First-principles data

Zr3IrRh2Zn3 in P-62m, #189 / MACE-MPA-0 (machine-learned potential) / softest optical mode frequency at q = 0 (negative if unstable): 85.96 cm⁻¹
AgCd2InS4 in I-42m, -1.5% biaxial strain in the (001) plane / DFT-r2SCAN (remark: doubtful) / mean clamped-ion dielectric constant: 6.006 / long-wavelength index of refraction (isotropic average): 2.451
Ti2BC in Amm2, #38 / DFT-PBEsol (remark: doubtful: the cell and its end members may not have kept one structure) / ΔH_mix relative to TiB (Cmcm) and TiC (Cmcm): 101.7 meV/atom
gupeiite (triiron silicide), -2.4% uniaxial strain parallel to [001] / HISS (remark: doubtful) / softest optical mode frequency at q = 0 (negative if unstable): -57.10 cm⁻¹
Fe5Al4Si in P4/mmm, #123, -3% (110) biaxial strain / DFT-PBEsol / computed E_gap: 0.0 eV
Au3NbSeS2Te in Cm, #8 / HISS / computed E_gap: 1.7 eV
β-Si3N4 in P63/m / PBEsol+D3(BJ) (remark: doubtful: it includes the strain energy of another functional's geometry) / E_f: -1.5 eV atom⁻¹; vs measured: formation enthalpy = -828 kJ/mol, or -1.226 eV/atom (powder, 298.15 K, fluorine combustion calorimetry)
Ga5As4Sb in R3m, #160, lattice parameters set to In5As4Sb values / GFN1-xTB (tight binding) / softest optical mode frequency at q = 0 (negative if unstable): 31.54 cm⁻¹
NbRhPb in F-43m, #216 / WC / electron effective mass: 0.21 m0
Pt8Sn in I4/mmm, #139 / HSE03 / cell volume per atom: 16 Å³/atom
θ-manganese mononitride in I4/mmm, #139, +2.4% biaxial (001) strain at constant perpendicular cell length / MACE-MPA-0 (machine-learned potential) / highest Γ-point phonon frequency of the simulation cell: 356.8 cm⁻¹ / elastic strain energy: 8.239 meV/atom / mean in-plane normal stress in the tension-positive convention: 6.200 GPa
BaAg2Si2 in I4/mmm, #139, +2% biaxial (110) strain at constant perpendicular cell length / DFT-PBEsol (remark: without LO-TO splitting) / maximum zone-center phonon frequency (no LO-TO splitting): 314 cm⁻¹